Crystal; Space group; Case; expt.; Functional; Remark; Result
In3NAs2; #156; at the lattice parameters of In3NP2; -; PBEsol; -; density of states within about 0.2 eV of the Fermi level 0.119 states/eV per atom
CuAlCr4S8; F-43m; -; a = 9.941 Å (300 K, synchrotron powder XRD); PBE; -; "lattice constant a 9.964 Å; density 3.726 g/cm³; mean distance to the nearest neighbour 2.321 Å; shortest distance from S to its first shell of neighbours 2.296 Å; longest distance from S to its first shell of neighbours 2.453 Å"
YB6; Pm-3m; -; -; PBEsol+SOC; without LO-TO splitting; highest zone-center phonon 1364 cm-1
Cd4SSe2Te; #99; -; -; optB88-vdW; -; density of states within about 0.2 eV of the Fermi level 0.172 states/eV per atom
BiCl3; -; sheet, -2.4% biaxial strain in its plane; -; PBEsol+D3; -; "energy relative to the unstrained cell 4.995 meV/atom; mean in-plane stress, positive in tension -0.408 N/m"
YLuO3; #11; -; -; PBEsol; -; calculated smallest direct gap 4.390 eV
KYHf2O6; #123; -; -; PBEsol; -; calculated band gap 3.00 eV
cobalt(III) fluoride; #167; [11-20]–[0001] shear strain: +5.4%; unstrained CoF3 (rhombohedral VF3 type, R-3c): ordered moment = 4.4 μB (for Co, neutron diffraction); PBE; -; "spin polarisation near the Fermi level -56.93 %; largest spin moment on one atom 1.880 μB; energy relative to the unstrained cell 6.217 meV/atom; shear stress 3.113 GPa"
bismuth(III) selenide; -; sheet; -; HSE06@PBE; -; electron affinity 4.97 eV
scandium aluminate; #146; -; ScAlO3 (Pnma): longitudinal speed of sound = 9.25 km/s (polycrystal, bulk density 4.15 g/cm3), transverse speed of sound = 4.86 km/s (polycrystal, bulk density 4.15 g/cm3); SevenNet-l3i5 (machine-learned potential); -; "elastic constant C44 63.99 GPa; Poisson's ratio (Hill average) 0.265; longitudinal speed of sound in a polycrystal 8.637 km/s; transverse speed of sound in a polycrystal 4.882 km/s; elastic Debye temperature 735.0 K"
GeSi11; #25; uniaxial strain ε = +1% along [010]; -; GFN1-xTB (tight binding); -; "hole mass (harmonic mean over directions) 0.295 m_e; energy relative to the unstrained cell 0.825 meV/atom; uniaxial stress, positive in tension 1.183 GPa"
orthorhombic KCNS; -; -; formation enthalpy = -203.4 kJ/mol (298 K); WC; doubtful: it includes the strain energy of another functional's geometry; formation energy -0.41 eV/atom
In5AlAs6; #8; uniaxially strained by +3% along [100], zero transverse strain; -; r2SCAN; -; "mean distance to the nearest neighbour 2.604 Å; shortest distance from In to its first shell of neighbours 2.632 Å; longest distance from In to its first shell of neighbours 2.712 Å"
Ba2Ag2PBi; #187; under biaxial strain of +0.75% in the (11-20) plane; -; PBEsol; -; "lattice constant a 4.728 Å; lattice constant c 9.022 Å; density 6.988 g/cm³; mean distance to the nearest neighbour 2.953 Å; shortest distance from Ba to its first shell of neighbours 3.434 Å; longest distance from Ba to its first shell of neighbours 3.659 Å"
TaGe2; I4/mmm; +3% uniaxial strain along [100]; -; PBEsol; -; lowest optical phonon at the zone centre (negative if imaginary) 161.3 cm⁻¹
TiReS4; #187; at the lattice parameters of TiReSe4; -; rev-vdW-DF2; -; "mean distance to the nearest neighbour 2.458 Å; mean distance from the S site to its 3 nearest neighbours 2.458 Å"